First-principles data

* MgInB4 (P6/mmm): r2SCAN meta-GGA density of states within about 0.2 eV of the Fermi level 0.151 states/eV per atom
* alpha-Fe, -0.8% uniaxial strain along [111]: WC density of states within about 0.2 eV of the Fermi level 0.944 states/eV per atom, mean Fermi velocity 4.278 10⁵ m/s, spin polarisation near the Fermi level 41.95 %, largest spin moment on one atom 2.094 μB; vs expt.: unstrained Fe (Im-3m): ordered moment = 2.2 μB (for Fe, neutron scattering)